First-principles data

Ga2HgAs2 (Cmmm) by PET-OMAD-S (machine-learned potential) => cell volume per atom 20.4 Å³/atom
Ga2Al2PAs3 (Cm), +1% uniaxial strain along [100] by r²SCAN => cell volume per atom 22.3 Å³/atom
Sc2H3Br3 (R32) by SevenNet-0+D3(BJ) (machine-learned potential) => wavenumber of the lowest-lying optical phonon at the Brillouin zone centre (negative if imaginary) 86.87 cm^-1
Sn2SeTe (R-3m), at 3 GPa by PBEsol => computed band-gap energy 0.00 eV
InAgOS (P3m1) by MACE-MPA-0 (machine-learned potential) => wavenumber of the lowest-lying optical phonon at the Brillouin zone centre (negative if imaginary) 15.74 cm^-1
HgKAs3O6 (R3) by HSE06@PBE => computed lowest direct band-gap energy E_dir 3.001 eV
NiCoZnSi (F-43m), at 6 GPa by PBE => wavenumber of the lowest-lying optical phonon at the Brillouin zone centre (negative if imaginary) 186.1 cm^-1
MoSe2, sheet by HSE06@PBE => computed lowest direct band-gap energy E_dir 1.892 eV
SnNiLa2O6 (P4/mmm) by PBEsol => cell volume per atom 12.4 Å³/atom
AlInSb2 (R3m), at 2 GPa by revPBE => computed lowest direct band-gap energy E_dir 0.567 eV
Zn2Pb2Se2TeS (P3m1) by PET-MAD-S 1.6 (machine-learned potential) => wavenumber of the lowest-lying optical phonon at the Brillouin zone centre (negative if imaginary) -48.18 cm^-1
SnO (tin(II) oxide) (Pmn21) by LDA (remark: without LO-TO splitting) => highest Γ-point phonon frequency 473 cm^-1
MnCd2S3 (Imm2), +2.25% uniaxial strain along [010], other dimensions held by PBEsol => magnetization M 0.83 μB/atom
HgMgCl4 (P-4m2) by B3LYP => computed lowest direct band-gap energy E_dir 3.967 eV
PbSi5Ge6 (P3m1) by PET-OMAD-S (machine-learned potential) => cell volume per atom 22.7 Å³/atom
Hg4CdTe5 (I-4m2), +0.75% biaxial strain in the (100) plane by PET-OMat-S+D3(BJ) (machine-learned potential) => cell volume per atom 35.4 Å³/atom
TiBa3O5 (I4/mcm), at 8 GPa by PBE => (V − V0)/V0 -9.195 %
CuCa2SbO4 (P4/mmm), at 10 GPa by LDA => density of states within about 0.2 eV of the Fermi energy 0.186 states/eV per atom
LiPN2 (I-42d), -1% biaxial strain in the (001) plane by PBE => unit cell dimension a 4.514 Å, c 7.403 Å, crystallographic density Dx 2.903 g/cm3, mean nearest-neighbor separation 1.759 Å, minimum first-shell distance around P 1.652 Å, longest P–neighbour distance in the first coordination sphere 1.652 Å; vs experiment: unstrained LiPN2 (I-42d): a = 4.575, c = 7.118 Å (quoted from Schnick and Luecke)
In2B2N3P (Pmm2), at 2 GPa by rev-vdW-DF2 => cell volume per atom 13.7 Å³/atom
NaAgClBr (R3m), -1.5% biaxial strain in the (0001) plane by PBEsol => static dielectric constant 8.8
rutile-type silicon(IV) oxide, at 5 GPa by rigid-ion Morse (force field) => modulus of rigidity (Hill average) 155.9 GPa, Young's modulus (Voigt–Reuss–Hill average) 403.3 GPa, second-order elastic constant C11 499.2 GPa, second-order elastic constant C12 158.3 GPa, second-order elastic constant C13 260.8 GPa, second-order elastic constant C33 624.4 GPa; vs experiment: SiO2 (P42/mnm) at ambient pressure: Young's modulus 531 GPa (ultrasonic sound velocities); SiO2 (stishovite (rutile structure), P42/mnm) at ambient pressure: C11 453 GPa (298 K), C12 211 GPa (298 K), C13 203 GPa (298 K), C33 776 GPa (298 K); SiO2 (stishovite, P42/mnm) at ambient pressure: shear modulus 220 GPa (298 K, Voigt-Reuss-Hill average)
RhGd (Pm-3m), at 4 GPa by r²SCAN (remark: doubtful) => density of states within about 0.2 eV of the Fermi energy 0.449 states/eV per atom, ⟨vF⟩ 4.727 10⁵ m/s
AlGaO3 (Pm-3m) by PBEsol => density of states within about 0.2 eV of the Fermi energy 0.429 states/eV per atom